Computed values

1. Hf2Ti3SiCN3 in Imm2: PET-MAD-S 1.6 (machine-learned potential) (remark: without LO-TO splitting) ω_max(Γ) 642 1/cm
2. La₂FeBiO₆ (lanthanum iron bismuth oxide) in R3̄: CHGNet 0.3.0 (machine-learned potential) (remark: not the ground state; without LO-TO splitting) ω_max(Γ) 485 1/cm
3. SnGeO₄ in F4̄3m: DFT (PBE) (remark: without LO-TO splitting) ω_max(Γ) 988 1/cm
4. Ni2PAs in P-6m2, +3% biaxial strain in the (0001) plane: DFT (PBEsol) (remark: without LO-TO splitting) ω_max(Γ) 339 1/cm
5. W₂MoS₆ (tungsten molybdenum sulfide) in P3m1, (0001)-plane biaxial strain: -3%: r2SCAN+D3(BJ) (remark: without LO-TO splitting) ω_max(Γ) 488 1/cm
6. intermetallic Na₃In in Fm3̄m, using the Na₃Hg cell parameters: DFT-LDA (remark: without LO-TO splitting) ω_max(Γ) 189 1/cm
7. L10 NiFe in P4/mmm, -0.75% uniaxial strain along [001]: DFT (PBE) (remark: without LO-TO splitting) ω_max(Γ) 289 1/cm
8. rock-salt InAs in Fm3̄m: GFN1-xTB (tight binding) (remark: without LO-TO splitting) ω_max(Γ) 207 1/cm [observed: InAs (zincblende, F-43m): highest zone-centre phonon 217.4 cm⁻¹ (300 K, polarized micro-Raman)]